Computed values

## amorphous InGaZnO4, Cr on In's site, mean over sites
HSE results
remark: this method failed its lab check; a learned potential made the glass; only 3 of 6 sites gave a value
effective correlation energy U_eff at q = +2: 0.92 eV

## Sc₆PtZn₃ (space group P2₁/m)
r²SCAN results
electric field gradient V_zz at Pt: 9.19 ×10²¹ V/m²
EFG asymmetry parameter η at the Pt site: 0.07

## Ca₃MnBr₈ (space group R3̄m)
r2SCAN + SOC results
m_orb(Mn) for M ∥ [1 1̄ 4̄]: 0.013 μB
m_orb(Mn) for M ∥ [110]: 0.012 μB

## delta-BIBO, Sn substitutional on Bi, in the growth that favours it most
r2SCAN with HSE06 band edges results
defect formation energy of the +1 charge state for E_F at the valence band edge: -0.70 eV

## Y₂IrCu (space group P4/mmm), 193Ir Mössbauer spectrum
r²SCAN results
quadrupole splitting (QS) at the Ir site: 0.13 mm/s
electric field gradient V_zz at Ir: 0.81 ×10²¹ V/m²
EFG asymmetry parameter η at the Ir site: 0.00

## BaMgAu2In (space group I-4m2), 197Au Mössbauer spectrum
r²SCAN results
quadrupole splitting (QS) at the Au site: 2.09 mm/s
electric field gradient V_zz at Au: 18.7 ×10²¹ V/m²
EFG asymmetry parameter η at the Au site: 0.56

## vanadium trifluoride oxide (space group P2₁/c)
r2SCAN+rVV10 results
rms vibrational amplitude of vanadium along a single axis at T = 0 K: 0.042 Å
rms vibrational amplitude of oxygen along a single axis at T = 0 K: 0.060 Å
rms vibrational amplitude of fluorine along a single axis at T = 0 K: 0.064 Å

## Ca₃Pb (space group Pm3̄m), holes
HSE06 + SOC results
S at carrier concentration 1e+18 cm⁻³ and T = 600 K: -40 uV/K
S at carrier concentration 1e+19 cm⁻³ and T = 600 K: -39 uV/K
S at carrier concentration 1e+20 cm⁻³ and T = 600 K: -23 uV/K
S at carrier concentration 1e+21 cm⁻³ and T = 600 K: 70 uV/K

## K2Cr2UTe6 (space group C2/m)
r2SCAN+rVV10 shifted to the HSE06 gap results
computed energy difference ΔE (absorption onset minus band gap): 0.54 eV
optical absorption edge at 10 μm⁻¹ (direct transitions only): 2.28 eV
optical absorption coefficient for vertical transitions at a wavelength of 589 nm: 9.2 per μm
ideal solar conversion efficiency of a 0.5 micron thick PV cell without phonon-assisted absorption: 15.3 %

## NiCu₂Au (space group I4̄m2)
r²SCAN results
electric field gradient V_zz at Au: -4.08 ×10²¹ V/m²
EFG asymmetry parameter η at the Au site: 0.00

## CsCrPuO₆ (space group Imma)
HSE results
computed VBM–CBM gap: 1.17 eV

## CaMgHgCl₆ (space group P3̄1c)
r2SCAN+rVV10 results
electric field gradient V_zz at Hg: 3.00 ×10²¹ V/m²
EFG asymmetry parameter η at the Hg site: 0.00
modulus of the mercury nuclear quadrupole coupling e²Qq/h: 28.0 MHz
position of the highest-frequency peak in the mercury NQR spectrum: 14.0 MHz

## orthorhombic Si₂N₂O(100) with a tetragonal W₂B(101) overlayer
r2SCAN+rVV10 results
remark: this method failed a lab check: work of separation
work of separation W_sep: 2.77 J/m^2

## ZnPt₂RhO₆ (space group Cmmm)
r²SCAN results
θ_CW: 21 K

## Ba2Au4Ge3Sb (space group P-4m2)
r²SCAN results
universal elastic anisotropy (A_U): 0.35

## Y₆ZnTe₂ (space group Pnma)
r2SCAN+rVV10 results
electric field gradient V_zz at Zn: 2.56 ×10²¹ V/m²
EFG asymmetry parameter η at the Zn site: 0.80
modulus of the zinc nuclear quadrupole coupling e²Qq/h: 7.54 MHz
position of the highest-frequency peak in the zinc NQR spectrum: 2.06 MHz

## Rh₆Ir₂Zn (space group C2/m), 193Ir Mössbauer spectrum
r²SCAN results
quadrupole splitting (QS) at the Ir site: -0.83 mm/s
electric field gradient V_zz at Ir: -5.21 ×10²¹ V/m²
EFG asymmetry parameter η at the Ir site: 0.42

## Li₂ZnNpF₈ (space group Cmmm)
r²SCAN results
magnetic moment: 0.25 Bohr magnetons per atom

## jeremejevite Al₆(BO₃)₅F₃, holes
r2SCAN + SOC results
remark: The holes are so heavy that they may hop rather than move in bands, which the calculation assumes
(S²σ/τ)_max at T = 600 K: 13 ×10¹⁰ W/(m K² s)
(S²σ/τ)_max at T = 900 K: 13 ×10¹⁰ W/(m K² s)

## W3MoSe4S4 (space group P3m1)
r2SCAN + SOC results
remark: The undoped crystal's own electrons and holes change the coefficient by 10 μV/K or more up to 10¹⁹ per cm³ at 900 K, and the second set's often at heavier doping and lower temperature too. Those values hang on the gap, and on giving electrons and holes the same relaxation time. r2SCAN usually makes a gap too narrow. HSE06 gives these bands a gap of 0.95 eV
intrinsic Seebeck coefficient along the c axis at 600 K: 462 uV/K

## Ag₃Sn₂Si₃P₆ (space group I4̄3m), Se substitutional on P
HSE results
(+/−) CTL above the VBM: 0.36 eV
(+/−) CTL below the CBM: 0.15 eV

## Y3Re2O10 (space group C2/m)
r2SCAN shifted to the HSE06 gap results
optical absorption coefficient for vertical transitions at a wavelength of 589 nm: 14 per μm

## Tl2GeSe3 (space group P-1), interstitial H
DD-RSH-CAM results
(+/−) CTL above the VBM: 1.01 eV
(+/−) CTL below the CBM: 0.72 eV

## TiMoPt₂ (space group P4/mmm)
r²SCAN results
modulus of the molybdenum nuclear quadrupole coupling e²Qq/h: 1.37 MHz
position of the highest-frequency peak in the molybdenum NQR spectrum: 0.412 MHz
electric field gradient V_zz at Pt: -6.78 ×10²¹ V/m²
EFG asymmetry parameter η at the Pt site: 0.61

## MgW4O12 (space group P1)
r2SCAN+U results
r.m.s. amplitude of vibration of magnesium parallel to the a axis at 298 K: 0.088 Å
root-mean-square displacement of magnesium atoms along b at 298 K: 0.083 Å
square root of the c-axis mean-square displacement (MSD) of Mg at 298 K: 0.100 Å
r.m.s. amplitude of vibration of tungsten parallel to the a axis at 298 K: 0.058 Å
root-mean-square displacement of tungsten atoms along b at 298 K: 0.057 Å
square root of the c-axis mean-square displacement (MSD) of W at 298 K: 0.053 Å

## wurtzite ZnO (space group P63mc)
GW (G0W0 from r2SCAN) results
computed smallest direct gap: 3.14 eV
computed E_g^SOC: 3.12 eV
computed direct band gap with SOC: 3.12 eV
observed: band gap = 3.37 eV (wurtzite), band gap = 3.34 eV

## Eu5Re2O12 (space group C2/m)
r²SCAN results
2p orbital population per O atom (occupied states): 4.8
DOS-weighted average of E − E_F over occupied O 2p states: -4.23 eV

## BaAu₂Ga (space group Pmmn)
r²SCAN results
modulus of the gold nuclear quadrupole coupling e²Qq/h: 306 MHz
position of the highest-frequency peak in the gold NQR spectrum: 154 MHz

## Chevrel-phase lead molybdenum sulfide (PbMo6S8)
r²SCAN results
N(E_F): 0.38 per eV per atom
bare electronic specific heat coefficient γ: 13.7 mJ/(mol K²)
observed: Sommerfeld coefficient = 79 mJ/(mol K²) (Chevrel phase)

## Co₂NiPd₆ (space group C2/m)
r2SCAN + SOC results
cobalt orbital moment m_orb for the [−0.55 0 1] spin direction: 0.099 μB
nickel orbital moment m_orb for the [−0.55 0 1] spin direction: 0.072 μB

## alpha-germanium(II) telluride (space group R3m)
optB86b-vdW, Reuss's bound, as under hydrostatic pressure results
bulk modulus B_0: 35 GPa
observed: bulk modulus = 38.7 GPa (rhombohedral, ceramic, 300 K, derived from ultrasonic sound velocities)

## FeVSe₃ (space group P2₁)
r2SCAN+rVV10 shifted to the HSE06 gap results
n (λ = 589 nm, E nearly ⊥ ab): 3.51
refractive index n along [010] at λ = 589 nm: 4.17
n(589 nm) at 6° from the a axis: 4.30